Calculated properties

| Formula | Space group | Functional | Remark | Result | measured |
|---|---|---|---|---|---|
| luzonite AsCu3S4 | - | the RPA on formation and cohesion (on PBEsol's orbitals) | - | formation energy E_f at the RPA level -0.26 eV/atom; cohesive energy E_coh from ACFDT-RPA 3.17 eV/atom | AsCu3S4 (enargite, Pmn21): formation enthalpy -179 kJ/mol, or -0.2319 eV/atom (298.15 K) |
| rock-salt ScSb | Fm-3m | the RPA on formation and cohesion (on PBEsol's orbitals) | - | formation energy E_f at the RPA level -1.05 eV/atom; cohesive energy E_coh from ACFDT-RPA 4.21 eV/atom | formation enthalpy -224 kJ/mol, or -1.161 eV/atom (298 K, direct synthesis calorimetry), cohesive energy 774 kJ/mol, or 4.01 eV per atom (heats of formation) |
| La2BiAs | R-3m | the RPA on formation and cohesion (on PBEsol's orbitals) | from grey As | formation energy E_f at the RPA level -1.39 eV/atom | - |
| rock salt AsLa | Fm-3m | the RPA on formation and cohesion (on PBE's orbitals) | - | formation energy E_f at the RPA level -1.66 eV/atom | formation enthalpy -73 kcal/mol (NaCl structure) |
| hexagonal Br3La | P63/m | the RPA on formation and cohesion (on PBEsol's orbitals) | - | formation energy E_f at the RPA level -2.21 eV/atom | formation enthalpy -907.09 kJ/mol (298 K) |
| osbornite (NTi) | - | the RPA on formation and cohesion (on PBE's orbitals) | - | formation energy E_f at the RPA level -1.74 eV/atom; cohesive energy E_coh from ACFDT-RPA 6.36 eV/atom | formation enthalpy -337.86 kJ/mol (298 K), cohesive energy 6.62 eV per atom (NaCl type) |
| B2LaN3 | P-62m | the RPA on formation and cohesion (on PBEsol's orbitals) | - | formation energy E_f at the RPA level -1.32 eV/atom | - |
| zinc blende BP | - | the RPA on formation and cohesion (on PBEsol's orbitals) | - | formation energy E_f at the RPA level -0.51 eV/atom; cohesive energy E_coh from ACFDT-RPA 4.94 eV/atom | formation enthalpy -115.5 kJ/mol (cubic, 298 K), cohesive energy 4.97 eV per atom (four-coordinate structure) |
| beta-Bi2Pd | - | the RPA on formation and cohesion (on PBEsol's orbitals) | - | formation energy E_f at the RPA level -0.23 eV/atom; cohesive energy E_coh from ACFDT-RPA 3.09 eV/atom | - |
| PdSiTi | Pnma | the RPA on formation and cohesion (on PBEsol's orbitals) | from hcp Ti | formation energy E_f at the RPA level -0.86 eV/atom | - |
| LiRhTl2 | Fm-3m | the RPA on formation and cohesion (on PBEsol's orbitals) | - | formation energy E_f at the RPA level -0.14 eV/atom; cohesive energy E_coh from ACFDT-RPA 2.93 eV/atom | - |
| Pt3Y2Zn | P63/mmc | the RPA on formation and cohesion (on PBEsol's orbitals) | - | formation energy E_f at the RPA level -1.10 eV/atom | - |